Relaxed structures from a DFT study of Pt on Dy's site in Dy2O3 (Ia-3)

They can include metastable forms and reference structures, such as a clean host or a free molecule. Learned potentials proposed many of the starting structures, and made any amorphous part.

A periodic cell (Dy31O48Pt, charge -3), relaxed in r2SCAN:
80
Lattice="0 0 -10.5989 0 10.5989 0 10.5989 0 0" pbc="T T T"
Dy 5.285 5.327 -10.581
Dy 7.931 7.62 -10.581
Dy 2.728 8.349 -10.507
O 3.999 1.532 -9.819
O 6.794 3.928 -9.576
O 1.498 6.679 -9.602
O 9.101 9.229 -9.57
O 4.633 8.872 -9.523
O 9.555 1.509 -9.247
O 1.035 3.827 -9.243
O 6.389 6.737 -9.198
O 1.312 9.611 -9.165
O 6.715 1.051 -9.114
O 3.909 4.297 -9.107
O 9.247 6.335 -9.111
Dy 5.251 2.601 -8.328
Dy 0.054 7.971 -8.266
Dy 8.295 -0.001 -7.964
Dy 2.284 5.321 -7.958
Dy 7.602 5.305 -7.947
Dy 0.008 2.654 -7.618
Dy 5.229 8 -7.632
Pt 2.563 9.428 -7.584
O 9.227 4.254 -6.779
O 3.911 6.288 -6.787
O 6.672 9.572 -6.826
O 1.294 1.218 -6.729
O 6.383 3.853 -6.697
O 0.929 6.68 -6.671
O 9.516 9.083 -6.693
O 4.44 1.716 -6.524
O 9.073 1.357 -6.361
O 1.512 3.965 -6.337
O 6.779 6.69 -6.341
O 3.94 9.145 -6.088
Dy 5.304 0.076 -5.352
Dy 2.664 2.289 -5.374
Dy 2.58 7.586 -5.35
Dy 0.128 10.55 -5.425
Dy 7.933 2.987 -5.328
Dy 5.281 5.3 -5.321
Dy 10.586 5.263 -5.282
Dy 7.93 8.304 -5.313
O 6.809 1.401 -4.249
O 3.787 3.95 -4.242
O 9.076 6.667 -4.244
O 1.491 9.194 -4.207
O 1.042 1.466 -3.918
O 9.516 3.78 -3.916
O 4.256 6.799 -3.925
O 6.362 9.128 -3.94
O 3.925 1.055 -3.787
O 6.662 4.263 -3.807
O 1.338 6.339 -3.793
O 9.249 9.555 -3.836
Dy 5.286 2.659 -2.999
Dy 10.588 7.969 -2.981
Dy 7.641 0.014 -2.69
Dy 2.995 5.33 -2.658
Dy 2.302 10.597 -2.656
Dy 8.271 5.3 -2.647
Dy 0.013 2.637 -2.329
Dy 5.292 7.986 -2.319
O 9.244 1.057 -1.511
O 1.361 4.268 -1.534
O 6.657 6.351 -1.495
O 3.93 9.58 -1.535
O 6.402 1.524 -1.418
O 4.263 3.852 -1.395
O 9.526 6.804 -1.372
O 1.046 9.107 -1.365
O 1.489 1.39 -1.058
O 9.105 3.938 -1.052
O 3.791 6.694 -1.05
O 6.87 9.23 -1.126
Dy 0.011 0.013 -0.01
Dy 5.316 0.021 -0.004
Dy 7.949 2.318 -0.013
Dy 2.67 3 -0.01
Dy 0.008 5.323 -0.011

A periodic cell (Dy31O48Pt, charge -2, atomic moments summing to 0.9 μB), relaxed in r2SCAN:
80
Lattice="0 0 -10.5989 0 10.5989 0 10.5989 0 0" pbc="T T T"
Dy 5.285 5.33 -10.588
Dy 7.95 7.614 -10.596
Dy 2.662 8.327 -10.581
Dy 5.274 0.003 -10.55
O 3.993 1.543 -9.807
O 6.796 3.946 -9.579
O 1.498 6.685 -9.58
O 9.103 9.231 -9.571
O 9.552 1.51 -9.251
O 4.346 8.954 -9.302
O 1.038 3.81 -9.242
O 6.374 6.792 -9.21
O 1.3 9.648 -9.195
O 6.708 1.036 -9.099
O 3.912 4.301 -9.111
O 9.251 6.354 -9.108
Dy 5.262 2.611 -8.326
Dy 0.05 7.983 -8.276
Dy 2.288 5.299 -7.963
Dy 7.617 5.306 -7.954
Dy 8.309 10.597 -7.963
Dy 0.04 2.606 -7.625
Dy 5.286 7.977 -7.586
Pt 2.56 9.657 -7.599
O 1.371 1.029 -6.785
O 9.255 4.232 -6.817
O 3.91 6.332 -6.805
O 6.7 9.565 -6.812
O 6.397 3.86 -6.704
O 0.976 6.703 -6.682
O 9.534 9.078 -6.68
O 4.465 1.726 -6.516
O 9.113 1.357 -6.356
O 1.513 3.898 -6.357
O 6.79 6.681 -6.339
O 3.939 9.198 -6.113
Dy 2.692 2.26 -5.366
Dy 0.075 10.551 -5.36
Dy 5.341 0.087 -5.349
Dy 7.945 2.99 -5.336
Dy 0.001 5.258 -5.305
Dy 5.282 5.282 -5.328
Dy 2.601 7.609 -5.348
Dy 7.943 8.295 -5.298
O 3.788 3.93 -4.257
O 9.096 6.654 -4.262
O 6.837 1.402 -4.229
O 1.493 9.2 -4.216
O 1.044 1.472 -3.938
O 9.526 3.79 -3.935
O 4.255 6.797 -3.945
O 6.365 9.122 -3.932
O 3.94 1.043 -3.786
O 6.662 4.261 -3.818
O 1.358 6.338 -3.821
O 9.238 9.541 -3.81
Dy 5.293 2.653 -2.989
Dy 10.593 7.947 -2.995
Dy 2.313 0.004 -2.658
Dy 7.613 0 -2.657
Dy 2.999 5.318 -2.673
Dy 8.274 5.3 -2.659
Dy 0.009 2.65 -2.338
Dy 5.293 7.974 -2.33
O 9.222 1.074 -1.523
O 1.358 4.28 -1.536
O 6.662 6.351 -1.504
O 3.925 9.559 -1.505
O 6.362 1.492 -1.385
O 4.267 3.859 -1.4
O 9.543 6.793 -1.38
O 1.03 9.11 -1.385
O 1.483 1.393 -1.078
O 9.099 3.935 -1.057
O 3.791 6.697 -1.059
O 6.817 9.217 -1.069
Dy 10.587 0.027 -0.039
Dy 7.931 2.317 -0.009
Dy 2.672 3 -0.024
Dy 10.598 5.306 -0.005

A periodic cell (Dy31O48Pt, atomic moments summing to 0.9 μB), relaxed in r2SCAN with forces of up to 0.15 eV/Å left:
80
Lattice="0 0 -10.5989 0 10.5989 0 10.5989 0 0" pbc="T T T"
Dy 0.021 0.041 -10.594
Dy 5.298 0.032 -10.582
Dy 7.942 7.619 -10.596
Dy 2.662 8.33 -10.57
O 3.937 1.525 -9.818
O 6.772 3.929 -9.567
O 1.487 6.702 -9.554
O 9.146 9.232 -9.559
O 9.556 1.504 -9.235
O 1.02 3.821 -9.238
O 6.295 6.843 -9.231
O 6.702 1.04 -9.105
O 3.905 4.283 -9.11
O 9.205 6.349 -9.093
O 4.151 9.277 -9.074
O 1.427 9.606 -9.021
Dy 5.254 2.604 -8.355
Dy 0.003 7.94 -8.275
Dy 2.289 5.295 -7.955
Dy 7.579 5.292 -7.958
Dy 8.308 10.595 -7.952
Pt 2.873 10.528 -7.886
Dy 0.009 2.646 -7.633
Dy 5.265 7.977 -7.568
O 1.423 0.98 -6.864
O 4.152 1.303 -6.826
O 9.206 4.241 -6.819
O 3.902 6.332 -6.797
O 6.692 9.545 -6.803
O 6.295 3.755 -6.68
O 1.017 6.769 -6.669
O 9.553 9.085 -6.67
O 1.487 3.889 -6.352
O 9.146 1.36 -6.346
O 6.774 6.66 -6.35
O 3.859 9.14 -6.176
Dy 2.661 2.259 -5.335
Dy 7.94 2.975 -5.318
Dy 5.282 5.282 -5.312
Dy 10.582 5.279 -5.301
Dy 2.624 7.579 -5.286
Dy 7.947 8.272 -5.302
Dy 0.02 10.551 -5.31
Dy 5.308 10.575 -5.325
O 6.796 1.369 -4.269
O 3.789 3.9 -4.287
O 9.1 6.662 -4.251
O 1.489 9.21 -4.218
O 1.056 1.49 -3.974
O 9.533 3.79 -3.942
O 4.246 6.771 -3.92
O 6.351 9.097 -3.935
O 3.936 1.042 -3.834
O 6.663 4.248 -3.818
O 1.346 6.327 -3.797
O 9.234 9.547 -3.814
Dy 5.3 2.647 -2.994
Dy 10.594 7.942 -2.974
Dy 7.61 -0.001 -2.655
Dy 2.993 5.301 -2.658
Dy 8.272 5.293 -2.655
Dy 2.326 0 -2.65
Dy 10.594 2.65 -2.334
Dy 5.299 7.949 -2.315
O 9.241 1.037 -1.492
O 1.343 4.277 -1.528
O 6.666 6.347 -1.497
O 3.932 9.546 -1.474
O 6.367 1.497 -1.389
O 4.255 3.847 -1.409
O 9.534 6.799 -1.369
O 1.056 9.102 -1.329
O 1.486 1.387 -1.085
O 9.102 3.928 -1.056
O 6.805 9.222 -1.058
O 3.789 6.7 -1.028
Dy 7.949 2.315 -0.009
Dy 2.643 3.026 -0.036
Dy 5.283 5.311 -0.006
Dy 10.585 5.31 -0.007

A periodic cell (Dy31O48Pt, charge +2, atomic moments summing to 1 μB), relaxed in r2SCAN with forces of up to 0.18 eV/Å left:
80
Lattice="0 0 -10.5989 0 10.5989 0 10.5989 0 0" pbc="T T T"
Dy 0.022 0.06 -10.596
Dy 7.959 7.631 -10.589
Dy 2.673 8.315 -10.59
O 6.784 3.936 -9.546
O 1.496 6.716 -9.543
O 9.184 9.246 -9.549
O 3.538 1.284 -9.425
O 9.544 1.506 -9.227
O 1.022 3.838 -9.238
O 6.296 6.845 -9.229
O 6.646 1.064 -9.112
O 3.916 4.223 -9.111
O 9.216 6.374 -9.079
O 4.231 9.305 -9.096
O 1.569 9.643 -8.98
Dy 5.301 2.662 -8.291
Dy 0.015 7.943 -8.265
Pt 3.026 0 -7.953
Dy 8.295 0.001 -7.951
Dy 2.307 5.299 -7.951
Dy 7.606 5.299 -7.951
Dy 0.016 2.655 -7.638
Dy 5.3 7.937 -7.612
O 1.568 0.957 -6.923
O 4.232 1.293 -6.808
O 9.216 4.225 -6.824
O 3.916 6.376 -6.792
O 6.645 9.535 -6.791
O 6.296 3.755 -6.673
O 1.022 6.761 -6.666
O 9.544 9.093 -6.676
O 3.535 9.315 -6.479
O 9.184 1.353 -6.354
O 1.497 3.884 -6.359
O 6.784 6.663 -6.356
Dy 2.673 2.284 -5.313
Dy 7.959 2.968 -5.313
Dy 5.295 5.305 -5.295
Dy 10.583 5.271 -5.301
Dy 2.592 7.578 -5.29
Dy 7.958 8.269 -5.301
Dy 0.023 10.539 -5.308
Dy 5.328 10.575 -5.28
O 6.782 1.342 -4.29
O 3.802 3.913 -4.273
O 9.114 6.668 -4.248
O 1.508 9.208 -4.219
O 1.067 1.495 -3.993
O 9.537 3.788 -3.94
O 4.241 6.81 -3.935
O 6.348 9.095 -3.926
O 3.942 1.036 -3.839
O 6.673 4.243 -3.82
O 1.368 6.334 -3.812
O 9.25 9.563 -3.819
Dy 5.3 2.659 -3
Dy 10.597 7.941 -2.965
Dy 2.328 0 -2.652
Dy 7.622 0 -2.652
Dy 2.998 5.299 -2.652
Dy 8.278 5.3 -2.652
Dy 10.597 2.658 -2.34
Dy 5.301 7.94 -2.304
O 9.25 1.037 -1.486
O 1.368 4.266 -1.492
O 6.673 6.356 -1.483
O 3.942 9.563 -1.466
O 6.348 1.505 -1.378
O 4.241 3.79 -1.369
O 9.538 6.812 -1.363
O 1.067 9.104 -1.311
O 1.509 1.391 -1.084
O 9.114 3.931 -1.055
O 3.802 6.686 -1.031
O 6.782 9.257 -1.015
Dy 5.329 0.024 -0.024
Dy 7.958 2.331 -0.003
Dy 2.592 3.022 -0.014
Dy 5.295 5.295 -0.009
Dy 10.582 5.327 -0.003

A periodic cell (Dy31O48Pt, atomic moments summing to 0.9 μB), relaxed in r2SCAN with forces of up to 0.14 eV/Å left:
80
Lattice="0 0 -10.5989 0 10.5989 0 10.5989 0 0" pbc="T T T"
Dy 0.046 0.039 -10.594
Dy 5.333 0.023 -10.579
Dy 2.687 8.316 -10.57
O 4.031 1.571 -9.899
O 6.799 3.92 -9.571
O 1.512 6.691 -9.554
O 9.174 9.223 -9.559
O 9.584 1.495 -9.236
O 1.046 3.813 -9.239
O 6.326 6.837 -9.238
O 6.732 1.028 -9.1
O 3.931 4.285 -9.112
O 9.233 6.34 -9.097
O 4.16 9.273 -9.068
O 1.443 9.595 -9.01
Dy 5.274 2.595 -8.366
Dy 0.03 7.931 -8.271
Dy 2.317 5.285 -7.957
Dy 7.606 5.279 -7.96
Dy 8.336 10.586 -7.952
Pt 2.866 10.475 -7.854
Dy 0.04 2.631 -7.635
Dy 5.299 7.96 -7.581
O 1.442 0.952 -6.861
O 4.163 1.281 -6.837
O 9.237 4.229 -6.827
O 3.931 6.33 -6.8
O 6.717 9.532 -6.805
O 6.326 3.75 -6.683
O 1.042 6.755 -6.669
O 9.576 9.07 -6.666
O 1.515 3.875 -6.355
O 6.802 6.651 -6.353
O 9.177 1.349 -6.346
O 3.873 9.148 -6.211
Dy 2.682 2.246 -5.339
Dy 7.967 2.966 -5.323
Dy 0.014 5.266 -5.303
Dy 5.307 5.27 -5.319
Dy 2.649 7.574 -5.296
Dy 7.973 8.262 -5.3
Dy 0.048 10.537 -5.309
Dy 5.342 10.572 -5.328
O 6.823 1.359 -4.277
O 3.814 3.887 -4.294
O 9.127 6.649 -4.253
O 1.524 9.201 -4.216
O 1.083 1.479 -3.968
O 9.559 3.778 -3.944
O 4.274 6.771 -3.929
O 6.369 9.092 -3.944
O 3.964 1.031 -3.838
O 6.69 4.237 -3.822
O 1.373 6.322 -3.806
O 9.262 9.53 -3.81
Dy 5.326 2.638 -2.995
Dy 0.025 7.93 -2.974
Dy 3.018 5.297 -2.669
Dy 8.3 5.282 -2.658
Dy 7.64 10.587 -2.659
Dy 2.357 10.589 -2.645
Dy 0.024 2.644 -2.334
Dy 5.326 7.944 -2.316
O 9.271 1.026 -1.494
O 1.371 4.273 -1.539
O 6.693 6.338 -1.502
O 3.962 9.537 -1.468
O 6.404 1.487 -1.396
O 4.283 3.85 -1.422
O 9.564 6.788 -1.372
O 1.083 9.096 -1.327
O 1.515 1.38 -1.082
O 9.128 3.917 -1.059
O 6.841 9.211 -1.071
O 3.814 6.693 -1.034
Dy 7.974 2.305 -0.01
Dy 2.672 3.027 -0.044
Dy 0.014 5.3 -0.01
Dy 5.309 5.304 -0.008
Dy 7.972 7.612 -0.004

A periodic cell (Dy31O48Pt, charge -1), relaxed in r2SCAN with forces of up to 0.21 eV/Å left:
80
Lattice="0 0 -10.5989 0 10.5989 0 10.5989 0 0" pbc="T T T"
Dy 2.648 2.954 -10.563
Dy 0.012 5.287 -10.593
Dy 2.577 8.317 -10.572
Dy 0.016 10.579 -10.566
Dy 5.328 10.569 -10.587
O 6.8 3.934 -9.558
O 1.502 6.624 -9.561
O 9.039 9.219 -9.557
O 3.868 1.346 -9.528
O 9.559 1.501 -9.236
O 1.063 3.797 -9.226
O 6.343 6.794 -9.23
O 4.225 9.017 -9.249
O 1.239 9.426 -9.224
O 6.728 1.059 -9.129
O 3.946 4.241 -9.096
O 9.22 6.322 -9.119
Dy 5.333 2.649 -8.299
Dy 0.003 7.958 -8.291
Dy 2.32 5.297 -7.948
Dy 7.614 5.299 -7.948
Pt 3.87 10.595 -7.948
Dy 8.3 10.597 -7.948
Dy 0.003 2.638 -7.606
Dy 5.333 7.947 -7.596
O 9.22 4.274 -6.776
O 3.945 6.355 -6.8
O 6.727 9.536 -6.769
O 1.239 1.17 -6.672
O 6.344 3.801 -6.666
O 1.062 6.799 -6.671
O 9.56 9.095 -6.66
O 4.223 1.577 -6.649
O 3.869 9.249 -6.364
O 9.04 1.378 -6.339
O 1.501 3.972 -6.336
O 6.799 6.662 -6.338
Dy 0.016 0.017 -5.33
Dy 5.328 0.025 -5.309
Dy 2.576 2.28 -5.325
Dy 7.957 3.006 -5.29
Dy 0.011 5.309 -5.304
Dy 5.285 5.293 -5.292
Dy 2.647 7.641 -5.332
Dy 7.959 8.295 -5.289
O 9.102 6.663 -4.253
O 1.505 9.23 -4.271
O 6.795 1.388 -4.243
O 3.797 3.928 -4.247
O 1.033 1.478 -3.869
O 9.569 3.805 -3.917
O 4.247 6.811 -3.941
O 6.321 9.115 -3.932
O 3.928 1.035 -3.818
O 6.665 4.258 -3.793
O 1.388 6.356 -3.816
O 9.206 9.54 -3.789
Dy 5.278 2.643 -2.994
Dy 0.004 7.959 -3.009
Dy 2.986 5.298 -2.648
Dy 8.298 5.298 -2.648
Dy 2.305 10.597 -2.649
Dy 7.603 10.597 -2.65
Dy 0.003 2.637 -2.288
Dy 5.277 7.952 -2.304
O 9.206 1.055 -1.509
O 1.388 4.238 -1.482
O 6.665 6.338 -1.505
O 3.929 9.561 -1.48
O 6.321 1.48 -1.366
O 4.247 3.784 -1.356
O 9.568 6.791 -1.38
O 1.033 9.117 -1.428
O 6.795 9.208 -1.057
O 1.506 1.365 -1.026
O 9.103 3.933 -1.043
O 3.797 6.668 -1.05
Dy 7.959 2.301 -0.009
Dy 5.285 5.302 -0.006
Dy 7.957 7.59 -0.007

A periodic cell (Dy31O48Pt, charge -2, atomic moments summing to 0.9 μB), relaxed in r2SCAN:
80
Lattice="0 0 -10.5989 0 10.5989 0 10.5989 0 0" pbc="T T T"
Dy 5.293 5.33 -10.589
Dy 7.954 7.611 -10.597
Dy 2.685 8.33 -10.572
Dy 5.292 10.596 -10.557
O 4.003 1.536 -9.813
O 6.802 3.942 -9.583
O 1.51 6.69 -9.575
O 9.106 9.228 -9.574
O 9.557 1.509 -9.254
O 4.404 8.932 -9.342
O 1.046 3.812 -9.246
O 6.387 6.78 -9.209
O 1.293 9.661 -9.17
O 6.719 1.038 -9.103
O 3.919 4.299 -9.112
O 9.261 6.348 -9.114
Dy 5.267 2.607 -8.331
Dy 0.052 7.98 -8.275
Dy 2.295 5.298 -7.963
Dy 7.626 5.301 -7.959
Dy 8.315 10.594 -7.966
Dy 0.047 2.605 -7.632
Dy 5.295 7.981 -7.599
Pt 2.514 9.701 -7.545
O 1.393 1.02 -6.807
O 9.264 4.226 -6.821
O 3.917 6.339 -6.811
O 6.701 9.566 -6.813
O 6.407 3.854 -6.708
O 0.985 6.7 -6.681
O 9.533 9.072 -6.682
O 4.472 1.723 -6.519
O 9.131 1.352 -6.36
O 1.519 3.891 -6.36
O 6.798 6.678 -6.344
O 3.93 9.201 -6.117
Dy 2.705 2.261 -5.365
Dy 0.094 10.533 -5.369
Dy 5.344 0.082 -5.35
Dy 7.957 2.985 -5.338
Dy 0.008 5.256 -5.307
Dy 5.292 5.28 -5.334
Dy 2.608 7.602 -5.343
Dy 7.948 8.29 -5.301
O 3.796 3.93 -4.261
O 9.105 6.652 -4.262
O 6.843 1.398 -4.239
O 1.503 9.191 -4.205
O 1.054 1.467 -3.95
O 9.536 3.787 -3.939
O 4.265 6.792 -3.946
O 6.373 9.121 -3.935
O 3.948 1.046 -3.785
O 6.672 4.261 -3.825
O 1.365 6.333 -3.821
O 9.252 9.537 -3.815
Dy 5.308 2.653 -2.991
Dy 0.005 7.945 -2.989
Dy 2.322 0 -2.659
Dy 7.627 0.002 -2.664
Dy 3.009 5.317 -2.672
Dy 8.284 5.294 -2.66
Dy 0.017 2.646 -2.344
Dy 5.302 7.974 -2.331
O 9.235 1.071 -1.525
O 1.37 4.274 -1.539
O 6.669 6.348 -1.508
O 3.935 9.561 -1.512
O 6.378 1.495 -1.394
O 4.276 3.857 -1.402
O 9.547 6.791 -1.381
O 1.042 9.106 -1.374
O 1.492 1.391 -1.083
O 9.114 3.934 -1.06
O 3.795 6.699 -1.059
O 6.836 9.216 -1.083
Dy 10.596 0.024 -0.037
Dy 7.941 2.317 -0.016
Dy 2.68 2.995 -0.025
Dy 0.011 5.307 -0.012

A periodic cell (Dy31O48Pt, charge -3), relaxed in r2SCAN with forces of up to 0.13 eV/Å left:
80
Lattice="0 0 -10.5989 0 10.5989 0 10.5989 0 0" pbc="T T T"
Dy 7.904 2.316 -10.587
Dy 2.676 2.978 -10.569
Dy 0.012 5.293 -10.58
Dy 5.307 5.308 -10.553
Dy 7.949 7.606 -10.572
Dy 0.02 0.027 -10.547
Dy 5.274 10.563 -10.516
O 4.002 1.52 -9.771
O 1.523 6.6 -9.575
O 6.786 3.924 -9.532
O 9.084 9.229 -9.547
O 4.415 8.863 -9.401
O 1.347 9.279 -9.366
O 9.472 1.598 -9.239
O 1.046 3.811 -9.202
O 6.396 6.761 -9.193
O 6.698 1.009 -9.065
O 3.928 4.283 -9.071
O 9.248 6.329 -9.091
Dy 5.257 2.578 -8.28
Dy 0.005 7.949 -8.261
Pt 1.406 0.017 -7.932
Dy 8.355 0.008 -7.927
Dy 2.317 5.31 -7.929
Dy 7.598 5.31 -7.929
Dy 0.003 2.669 -7.596
Dy 5.253 8.036 -7.58
O 9.246 4.289 -6.765
O 3.93 6.331 -6.787
O 6.696 9.604 -6.794
O 6.397 3.857 -6.666
O 1.044 6.806 -6.659
O 9.475 9.021 -6.618
O 1.348 1.344 -6.49
O 4.413 1.754 -6.462
O 9.085 1.389 -6.311
O 1.524 4.019 -6.284
O 6.785 6.695 -6.326
O 4.001 9.098 -6.092
Dy 5.272 0.053 -5.346
Dy 7.947 3.011 -5.285
Dy 0.013 5.327 -5.28
Dy 5.307 5.31 -5.304
Dy 2.676 7.638 -5.296
Dy 7.907 8.303 -5.271
Dy 0.022 10.588 -5.312
Dy 2.719 2.373 -5.224
O 6.833 1.409 -4.207
O 3.845 3.983 -4.187
O 9.084 6.68 -4.228
O 1.489 9.23 -4.243
O 9.566 3.818 -3.907
O 4.269 6.791 -3.907
O 6.354 9.145 -3.894
O 1.04 1.488 -3.835
O 6.687 4.281 -3.784
O 1.37 6.358 -3.762
O 9.228 9.566 -3.785
O 3.94 1.082 -3.732
Dy 5.327 2.653 -2.95
Dy 10.596 7.977 -2.983
Dy 2.301 0.011 -2.631
Dy 7.609 0.01 -2.629
Dy 3.006 5.31 -2.628
Dy 8.303 5.307 -2.63
Dy 10.595 2.642 -2.28
Dy 5.328 7.964 -2.311
O 9.228 1.053 -1.472
O 1.368 4.26 -1.497
O 6.688 6.338 -1.476
O 3.94 9.536 -1.531
O 6.353 1.474 -1.367
O 4.271 3.829 -1.354
O 9.564 6.8 -1.354
O 1.039 9.132 -1.426
O 3.846 6.637 -1.068
O 6.835 9.206 -1.056
O 1.486 1.387 -1.017
O 9.085 3.936 -1.029
Dy 2.717 8.248 -0.035

A periodic cell (Dy31O48Pt, charge -1), relaxed in r2SCAN with forces of up to 0.16 eV/Å left:
80
Lattice="0 0 -10.5989 0 10.5989 0 10.5989 0 0" pbc="T T T"
Dy 0.034 0.049 -10.581
Dy 5.317 0.019 -10.567
Dy 5.274 5.322 -10.59
Dy 7.939 7.62 -10.591
Dy 2.656 8.346 -10.55
O 4.139 1.672 -10.029
O 6.773 3.934 -9.564
O 1.482 6.7 -9.557
O 9.134 9.233 -9.563
O 9.554 1.515 -9.239
O 1.007 3.832 -9.238
O 6.301 6.845 -9.225
O 6.719 1.035 -9.089
O 3.893 4.296 -9.101
O 9.202 6.342 -9.094
O 4.101 9.317 -9.05
O 1.351 9.582 -9.037
Dy 5.24 2.591 -8.373
Dy 0.003 7.944 -8.266
Dy 8.319 0 -7.951
Dy 2.279 5.299 -7.952
Dy 7.566 5.299 -7.952
Pt 2.738 10.596 -7.95
Dy 0.003 2.654 -7.637
Dy 5.239 8.008 -7.529
O 1.352 1.017 -6.866
O 4.105 1.287 -6.848
O 9.203 4.257 -6.809
O 3.893 6.303 -6.802
O 6.718 9.564 -6.814
O 6.302 3.756 -6.678
O 1.008 6.766 -6.665
O 9.553 9.082 -6.664
O 9.135 1.366 -6.339
O 1.483 3.898 -6.346
O 6.774 6.666 -6.34
O 4.137 8.929 -5.876
Dy 2.657 2.253 -5.352
Dy 7.939 2.979 -5.313
Dy 5.276 5.278 -5.312
Dy 10.586 5.285 -5.296
Dy 2.649 7.569 -5.271
Dy 7.943 8.282 -5.295
Dy 0.035 10.547 -5.324
Dy 5.317 10.584 -5.338
O 3.785 3.888 -4.293
O 6.819 1.383 -4.245
O 9.098 6.666 -4.248
O 1.5 9.208 -4.218
O 1.059 1.486 -3.97
O 9.534 3.794 -3.936
O 4.259 6.723 -3.884
O 6.401 9.111 -3.906
O 3.939 1.052 -3.835
O 6.663 4.251 -3.809
O 1.342 6.326 -3.78
O 9.256 9.55 -3.814
Dy 5.302 2.642 -2.98
Dy 0 7.949 -2.972
Dy 2.337 0.001 -2.652
Dy 7.629 -0.001 -2.652
Dy 2.997 5.299 -2.653
Dy 8.273 5.3 -2.652
Dy 0.002 2.65 -2.333
Dy 5.304 7.957 -2.325
O 9.256 1.05 -1.49
O 1.341 4.274 -1.524
O 6.663 6.348 -1.494
O 3.939 9.547 -1.468
O 6.401 1.489 -1.398
O 4.26 3.877 -1.42
O 9.535 6.804 -1.368
O 1.06 9.111 -1.335
O 1.499 1.391 -1.085
O 9.097 3.932 -1.058
O 6.819 9.217 -1.058
O 3.784 6.712 -1.013
Dy 7.944 2.317 -0.008
Dy 2.649 3.032 -0.036
Dy 10.585 5.313 -0.008

A periodic cell (Dy31O48Pt, atomic moments summing to 0.9 μB), relaxed in r2SCAN with forces of up to 0.17 eV/Å left:
80
Lattice="0 0 -10.5989 0 10.5989 0 10.5989 0 0" pbc="T T T"
Dy 0.03 0.048 -10.588
Dy 5.305 0.03 -10.583
Dy 7.947 7.624 -10.591
Dy 2.661 8.333 -10.569
O 3.887 1.486 -9.761
O 6.778 3.933 -9.56
O 1.492 6.703 -9.551
O 9.154 9.238 -9.557
O 9.554 1.511 -9.233
O 1.02 3.828 -9.235
O 6.304 6.841 -9.229
O 6.694 1.048 -9.102
O 3.909 4.275 -9.109
O 9.213 6.356 -9.087
O 4.162 9.285 -9.081
O 1.438 9.614 -9.031
Dy 5.263 2.618 -8.339
Dy 0.016 7.953 -8.272
Pt 2.885 -0.001 -7.951
Dy 8.309 0 -7.951
Dy 2.296 5.299 -7.951
Dy 7.583 5.299 -7.951
Dy 0.017 2.646 -7.631
Dy 5.263 7.981 -7.564
O 1.439 0.985 -6.872
O 4.165 1.315 -6.82
O 9.213 4.242 -6.817
O 3.909 6.324 -6.794
O 6.694 9.551 -6.8
O 6.304 3.759 -6.674
O 1.02 6.771 -6.668
O 9.554 9.088 -6.67
O 1.493 3.896 -6.351
O 9.154 1.361 -6.346
O 6.777 6.666 -6.343
O 3.885 9.115 -6.144
Dy 2.662 2.266 -5.334
Dy 7.947 2.975 -5.312
Dy 5.288 5.285 -5.305
Dy 10.587 5.282 -5.298
Dy 2.634 7.574 -5.28
Dy 7.951 8.28 -5.298
Dy 0.03 10.551 -5.316
Dy 5.304 10.568 -5.32
O 6.804 1.371 -4.259
O 3.793 3.9 -4.28
O 9.103 6.667 -4.25
O 1.492 9.208 -4.217
O 1.057 1.492 -3.975
O 9.537 3.795 -3.94
O 4.254 6.766 -3.909
O 6.359 9.098 -3.925
O 3.936 1.046 -3.833
O 6.67 4.25 -3.812
O 1.347 6.325 -3.786
O 9.243 9.555 -3.815
Dy 5.303 2.648 -2.996
Dy 10.596 7.945 -2.97
Dy 2.326 0 -2.652
Dy 7.616 0 -2.652
Dy 2.994 5.3 -2.652
Dy 8.279 5.299 -2.652
Dy 10.596 2.655 -2.334
Dy 5.303 7.951 -2.307
O 9.243 1.044 -1.489
O 1.347 4.275 -1.519
O 6.67 6.349 -1.492
O 3.936 9.553 -1.471
O 6.359 1.502 -1.378
O 4.254 3.833 -1.395
O 9.537 6.804 -1.365
O 1.057 9.107 -1.329
O 1.492 1.392 -1.087
O 9.103 3.932 -1.054
O 3.792 6.699 -1.024
O 6.805 9.228 -1.046
Dy 7.951 2.319 -0.006
Dy 2.634 3.026 -0.024
Dy 5.288 5.314 0.001
Dy 10.587 5.316 -0.007
